Simulation summary

Nb3SeS5 [#8] | rev-vdW-DF2 | E_form -1.17 eV/atom
CoNi3Ge2Si2 [#6] | r2SCAN (remark: doubtful: it includes the strain energy of another functional's geometry) | E_form -0.34 eV/atom
La2Sb [#139] | SevenNet-0 (machine-learned potential) | E_form -0.92 eV/atom [measured: formation enthalpy = -293.8 kJ/mol (300 K, direct-reaction isoperibol calorimetry)]
Sr6CaLa7 [#6] | PET-OMAD-S (machine-learned potential) | E_form 0.14 eV/atom